Computed values

Within HSE06 hybrid DFT, a Ba1 O3 Pt1 Sr1(100) slab in C2/m, #12 (12.9 Å film) is found to have a computed band gap of 2.07 eV.
Within HSE06 hybrid DFT, Ag1 Ga1 S4 Zn2 in I-42m, #121 is found to have a computed band gap of 2.66 eV.
Within HSE06+D3(BJ), S2 Se4 Zr3 in C2/m, #12 is found to have a computed band gap of 1.07 eV.
Within HSE12s, Ba2 N3 Ta1 in C2/c, #15 is found to have a computed band gap of 3.02 eV.
Within r²SCAN+SOC, the (100) surface of V5Au in Cmmm (6.5 Å film) is found to have a computed band gap of 0.00 eV.
Within HSE06 hybrid DFT, a (110)-oriented film of Ni2 W1 (about 11 Å thick ({111} on the underlying cubic axes), with Fe for the outermost Ni) is found to have a computed band gap of 0.00 eV.
Within HSE12s, Ca1 Ge1 Ir2 Ti1 in I-4m2, #119 is found to have a computed band gap of 0.00 eV.
an Ag1 Au2(100) slab in Cmcm, #63 (6.1 Å film) was studied in HSE06 hybrid DFT, where its computed band gap equals 0.00 eV.
Within DFT-LDA, an ordered In0.8Al0.2P(100) slab in I-4m2, #119 (4.1 Å film) is found to have a computed band gap of 1.68 eV. In experiments on In0.8Al0.2P (P63mc), the band gap is 1.8 eV (nanostructure, 300 K, broad cathodoluminescence peak assigned to the shell).
Within HSE06 hybrid DFT, K2IClF2 in I4mm is found to have a computed band gap of 2.76 eV.
A (001) film of RbAgS3 (about 10 Å thick (on the ordered crystal's own axes), with Se for the outermost S) was studied in sX-LDA, where its computed band gap equals 1.99 eV.
Within HSE06 hybrid DFT, an Au4 Ba3 Cu2(010) slab in C2/m, #12 (9.2 Å film) is found to have a computed band gap of 0.00 eV.
Within HSE06 hybrid DFT, Bi1 Mo1 O4 in Pnc2, #30 is found to have a computed band gap of 0.72 eV.
Within DFT (PBEsol), Cl6 Li1 Rb1 Te1 in P312, #149 is found to have a computed band gap of 3.08 eV.
Within HSE06 hybrid DFT, Ag1 Al8 Au4 Pt3 in P1, #1 is found to have a computed band gap of 0.00 eV.
Within DFT (PBEsol), the (110) surface of Ti5Pt4Pd in P4/mmm (5.9 Å film) is found to have a computed band gap of 0.00 eV.
Rb2 Se2 Te1 in Cmc21, #36 was studied in MS2, where its computed band gap equals 1.10 eV.
The (10-10) surface of BaO in P63/mmc (15.6 Å film) was studied in HSE06 hybrid DFT, where its computed band gap equals 2.65 eV. As measured, bulk BaO (phase not stated) has a band gap of 3.8 eV (123 to 303 K).
Li1 O6 Sc1 Ti2 in Pmc21, #26 was studied in vdW-DF, where its computed band gap equals 3.22 eV.
Within r2SCAN meta-GGA, C1 Co4 N1 in Fdd2, #43 is found to have a computed band gap of 0.00 eV.
an ordered Mg0.5Zn0.5S(110) slab in I-42d, #122 (9.8 Å film) was studied in HSE06 hybrid DFT, where its computed band gap equals 3.98 eV.
Cu1 Mo1 Ti2 in P4/mmm, #123 was studied in r2SCAN meta-GGA, where its computed band gap equals 0.00 eV.
Within HSE06 hybrid DFT, Ba1 Gd1 O2 in R-3m, #166 is found to have a computed band gap of 0.00 eV.
a Ba4 Cl1 Sb1 Te2(100) slab in I4/mmm, #139 (3.4 Å film) was studied in HSE06 hybrid DFT, where its computed band gap equals 1.37 eV.